First-principles data

crystal	space group	case	method	remark	result	expt.
ZnTi4N2	Cmcm	(130) facet	RPBE	-	adsorption energy of N by RPBE -2.33 eV	-
AlInBaTe4	I222	-	r2SCAN meta-GGA	-	volume 37.3 Å³/atom	-
Y2MoO6	C2/c	-	r2SCAN+U	-	density 5.36 g/cm³; energy above competing phases -42 meV/atom	-
Cu2AgPS4	Pmn2_1	-	HSE06 hybrid DFT	-	net moment 0.00 μB/atom	-
Zn4Ag4Sr3	Immm	-	r2SCAN meta-GGA	-	net moment 0.00 μB/atom	-
In6PdSr2	P-3m1	neutral Sr-site vacancy, Sr-rich chemical potentials	r2SCAN meta-GGA	-	defect formation energy 2.33 eV	-
Ca7Mg4CdO12	P3m1	-	PBE0	-	net moment 0.00 μB/atom	-
Pd2CaNaSi	C2	-	r2SCAN meta-GGA	-	net moment 0.00 μB/atom	-
FeZnGe2O6	C2/c	-	HSE06 hybrid DFT	-	calculated band gap 1.56 eV	-
InZn3AgS5	P1	-	r2SCAN+rVV10	-	density 4.54 g/cm³; energy above competing phases 13 meV/atom; cohesive energy 3.42 eV/atom	-
BiLa3O6	Pbca	spin polarization neglected	r2SCAN meta-GGA	-	volume 18.2 Å³/atom	-
trinickel diborate	Pnnm	-	r2SCAN+U	-	volume 9.1 Å³/atom	volume = 9.07 Å³/atom (diffraction)
rorisite (calcium chlorofluoride)	P4/nmm	(001) facet	r2SCAN meta-GGA	-	surface energy 0.15 J/m2	-
CrIn8Cd7Cs8F48	P1	-	r2SCAN meta-GGA	-	volume 17.9 Å³/atom	-
MnLi2N2	Ibam	-	r2SCANh	-	calculated least direct gap 1.88 eV; density 3.18 g/cm³; energy above competing phases 46 meV/atom	-
LuOsB2	Pnma	(101) surface	r2SCAN meta-GGA	-	surface energy 2.24 J/m2	-
AgCoZr4	P4/mmm	(103) facet	r2SCAN meta-GGA	-	work function 3.82 eV	-
Al2MgSiN4	Pmn2_1	-	HSE06 hybrid DFT	-	energy of formation -1.38 eV/atom	-
boron monoselenide	R-3m	(0001) facet	r2SCAN+rVV10	-	surface energy 0.15 J/m2	-
ordered In0.875Ga0.125P	F-43m	O interstitial	the study of a defect (r2SCAN+rVV10, against HSE06's band edges)	-	defect's formation energy in mid-gap, under the growth that favours it 1.48 eV; interstitial's formation energy in mid-gap, from its element -1.80 eV	-
rock-salt RbI	Fm-3m	-	the study of doping limits (r2SCAN+rVV10, against HSE06's band edges)	-	n-type doping limit below the conduction-band bottom -0.57 eV; p-type doping limit above the valence-band top 0.02 eV	-
VTl3Se2S2	Fmm2	-	r2SCAN+rVV10	-	bulk modulus 29 GPa	-
Al3PtLa	I4mm	-	r2SCAN meta-GGA	-	bulk modulus 98 GPa	-
strontium monoaluminate	Pnma	-	HSE06 hybrid DFT	-	calculated band gap 6.27 eV	SrAl2O4 (P21): optical gap = 6.5 eV (onset of fundamental absorption in VUV spectra)
MnCu4Se4	I-42m	-	r2SCAN+rVV10	with most of the surface rearranged	elongation of the equilibrium shape 1; flatness of the equilibrium shape 1.08; mean surface energy of the equilibrium shape 0.58 J/m²; formation energy of a 5 nm particle -0.236 eV per atom; sphericity of the equilibrium shape 0.931	-
Tc5Si3	I4/mcm	(112) surface	GGA-PBEsol	-	surface energy 2.47 J/m2	-
GaTi6C	R-3	(3-2-12) facet	the study of adsorption in HSE06 (starting from r2SCAN's structures)	-	adsorption energy of H by HSE06 -1.06 eV; adsorption energy of S by HSE06 -3.93 eV; adsorption energy of H less that of S by HSE06 2.87 eV	-
Hg3TeS2	C2	-	r2SCAN+rVV10	-	density 8.30 g/cm³; energy above competing phases 25 meV/atom; cohesive energy 2.00 eV/atom	-
Hf2Se3	Cc	(110) surface	r2SCAN+rVV10	-	surface energy 0.89 J/m2	-
Ruddlesden–Popper SRO327	I4/mmm	-	r2SCAN meta-GGA	-	volume 13.1 Å³/atom	volume = 12.96 Å³/atom (diffraction)
A15 AuZr3	-	-	r2SCAN meta-GGA	-	bulk modulus 124 GPa	-
PtLaGe	I4_1md	(101) facet	GGA-PBEsol	-	surface energy 1.26 J/m2	-